compound  case  theory  result  measured
CsCl-type AgMg  under an applied pressure of 6 GPa  vdW-DF-C09  volume 17 A^3/atom  AgMg (Pm-3m) at ambient pressure: volume 16.85 Å³/atom (diffraction)
hexagonal close-packed V  -  LDA+SOC  computed electronic band gap 0.0 eV  V (Im-3m): band gap 0 eV (a metal, no gap)